DFT results

## CaCO3 (space group Pnma), +0.8% biaxial strain in the (001) plane
SevenNet-0+D3(BJ) (machine-learned potential) results
strain energy: 0.373 meV/atom
mean in-plane stress (negative in compression): 0.594 GPa

## MgB2ZrO6 (space group R-3), -2.25% biaxial strain in the (0001) plane, other dimensions held
HSE06@PBE results
theoretical direct gap E_g,dir: 6.697 eV

## BaSi2 (space group P4_132), on the lattice of SrSi2
r2SCAN meta-GGA results
lowest zone-center optical phonon frequency (negative if imaginary): 67.29 cm⁻¹

## ZnWO3 (space group C2/m)
DFT (PBE) results
⟨d⟩ from the W site to its 6 NNs: 2.069 angstrom

## ScYAl2O6 (space group I-42m)
DFT (PBEsol) results
conduction-band effective mass: 1.04 m₀

## Be (space group Fm-3m)
PET-OMAD-S (machine-learned potential) results
volume: 7.9 Å3/atom
experiment: Be (P63/mmc): volume = 8.11 Å³/atom (diffraction)

## TiSn3O8 (space group Immm), -3% uniaxial strain along [100]
PET-MAD-S 1.6 (machine-learned potential) results
lowest zone-center optical phonon frequency (negative if imaginary): 95.09 cm⁻¹

## Ta2Ru3Al3 (space group Pmmm), on the lattice of Ta2Ru3Co3
PBE+rVV10L results
theoretical energy gap: 0.00 eV